1. tetragonal Cd<sub>3</sub>AuBa (space group No. 107): MS0 computed energy band gap 0.00 eV
2. monoclinic HAlSe<sub>2</sub> (space group No. 8): HSE computed energy band gap 2.99 eV
3. aluminium nitride, +0.5% uniaxial strain along [0001]: GGA-PBEsol computed energy band gap 4.10 eV; vs experiment: unstrained AlN (wurtzite, P63mc): band gap = 6.23 eV (direct)
4. tetragonal PtLaGe<sub>2</sub>Si (space group No. 107): OFR2 computed energy band gap 0.00 eV
5. orthorhombic ordered Zr<sub>0.5</sub>Hf<sub>0.5</sub>N (space group No. 59): HSE computed energy band gap 0.00 eV
6. rhombohedral magnesium germanium nitride (space group No. 160), +3% biaxial strain in the (10-10) plane: LDA (remark: doubtful: the gap is so narrow that the bands may be crossed or inverted) computed energy band gap 0.07 eV; vs experiment: MgGeN2 (Pna21): band gap = 4.28 eV (film, optical transmittance)
7. tetragonal ruthenium monosilicide (space group No. 129): HSE computed energy band gap 0.00 eV; vs experiment: RuSi (P213): band gap = 0.26 eV (electrical transport)
8. orthorhombic discandium carbide (space group No. 58): LDA computed energy band gap 0.00 eV
9. ScPd2InGa2 (space group P-3m1): HSE computed energy band gap 0.00 eV
10. monoclinic ordered Sc<sub>0.5</sub>In<sub>0.5</sub>YN<sub>2</sub> (space group No. 8): PBE0 computed energy band gap 2.70 eV
11. monoclinic In<sub>3</sub>Na<sub>2</sub>Br<sub>2</sub>Cl<sub>3</sub> (space group No. 8): HSE computed energy band gap 2.84 eV
12. hexagonal CuLaSi (space group No. 194): MVS computed energy band gap 0.00 eV
13. orthorhombic Mg<sub>2</sub>CaTe<sub>3</sub> (space group No. 71): GW (G₀W₀@r2SCAN) computed energy band gap 2.06 eV
14. Li6YLuAs4 (space group C2/m), +3% biaxial strain in the (100) plane, other dimensions held: r²SCAN computed energy band gap 0.52 eV
15. In3AlP3As (space group Amm2), on the lattice of Ga3AlP3As: HSE computed energy band gap 1.74 eV
16. orthorhombic MoCr<sub>2</sub>Nb<sub>2</sub>Ta (space group No. 65), -1.2% biaxial strain in the (010) plane: SCAN computed energy band gap 0.00 eV
17. monoclinic ordered Sc<sub>0.5</sub>Al<sub>0.25</sub>Ga<sub>0.25</sub>N (space group No. 12): mBEEF computed energy band gap 1.69 eV
18. trigonal BiYCsH (space group No. 156): LDA computed energy band gap 1.84 eV
19. Mg3PBrI2 (space group Pm): HSE computed energy band gap 3.08 eV
20. tetragonal GaCuLa<sub>2</sub>Sb (space group No. 123): GGA-PBEsol computed energy band gap 0.00 eV
21. Rb2HgO2 (space group I4/mmm), -3% biaxial strain in the (110) plane, other dimensions held: HSE06@PBE computed energy band gap 3.57 eV
22. rhombohedral RuTiO<sub>3</sub> (space group No. 148): HSE computed energy band gap 1.63 eV
23. rhombohedral Sr<sub>2</sub>AsCl (space group No. 166), +3% biaxial strain in the (0001) plane, other dimensions held: HSE computed energy band gap 2.02 eV
24. tetragonal AlTa<sub>4</sub> (space group No. 87): r²SCAN computed energy band gap 0.00 eV
25. rhombohedral SnCuNa<sub>2</sub>Cl<sub>6</sub> (space group No. 146): LDA computed energy band gap 0.00 eV
26. rhombohedral Ca<sub>2</sub>SbBr (space group No. 166): HSE computed energy band gap 1.54 eV
27. orthorhombic Pd<sub>2</sub>Ta (space group No. 71), +3.6% biaxial strain in the (001) plane: optPBE-vdW computed energy band gap 0.00 eV
28. trigonal Cd<sub>2</sub>MgF<sub>6</sub> (space group No. 162), on the lattice of MgZn2F6: r2SCAN+rVV10 computed energy band gap 4.80 eV
29. monoclinic ordered Sn<sub>0.5</sub>Ge<sub>0.5</sub>Se<sub>2</sub> (space group No. 5), -1% uniaxial strain along [100]: HSE computed energy band gap 2.45 eV
30. orthorhombic Al<sub>2</sub>GaBAs<sub>4</sub> (space group No. 38), on the lattice of GaAl2BP4: LDA computed energy band gap 0.46 eV
31. monoclinic ordered Sn<sub>0.25</sub>Si<sub>0.75</sub> (space group No. 12): HSE computed energy band gap 0.59 eV
32. tetragonal Zn<sub>2</sub>Pt (space group No. 139), on the lattice of PtAu2: SCAN computed energy band gap 0.00 eV